## CsRbTe2 (Pmc21)
PET-OMAD-S (machine-learned potential) results
transverse sound velocity vt of the polycrystalline aggregate: 1.302 km/s
elastic-constant Debye temperature TD: 125.5 K

## tetragonal OZn (I4cm, no. 108), -3% (110) biaxial strain
CHGNet 0.3.0 (machine-learned potential) results
average volume per atom: 13.4 Å³/atom
experimental value: unstrained OZn (P63mc): volume 11.80 Å³/atom (diffraction)

## Cu2ZnSnSe3Te (Cm), +1.2% biaxial strain in the (001) plane
r2SCAN meta-GGA results
lowest zone-centre optic mode frequency (negative when imaginary): 57.00 cm⁻¹

## trigonal CaF6W (P312, no. 149)
r2SCAN meta-GGA results
average volume per atom: 15.1 Å³/atom

## monoclinic ordered Ca0.2Ba0.8Se0.6S0.4 (Cm, no. 8)
HSE06 hybrid DFT results
theoretical band gap: 2.94 eV

## orthorhombic ordered Rb0.5K0.5Sr0.75Ca0.25Bi (Fmm2, no. 42)
DFT (PBEsol) results
polycrystalline shear modulus in the Voigt-Reuss-Hill approximation: 6.78 GPa
polycrystalline Young's modulus (Hill): 17.64 GPa
Poisson's ratio (Voigt–Reuss–Hill average): 0.302
longitudinal wave velocity of the polycrystalline aggregate: 2.350 km/s
transverse sound velocity vt of the polycrystalline aggregate: 1.252 km/s

## orthorhombic B4ClF3Se4 (Amm2, no. 38)
SevenNet-l3i5+D3(BJ) (machine-learned potential) results
formation energy: -0.98 eV atom⁻¹

## Ti4Pt4Ge3Si (Pmm2)
r2SCAN meta-GGA results
lattice constant a: 4.189 Å
length of lattice vector b: 8.383 Å
lattice parameter c: 5.928 Å
mass per unit volume: 9.712 g/cm³
average nearest-neighbor distance: 2.545 Å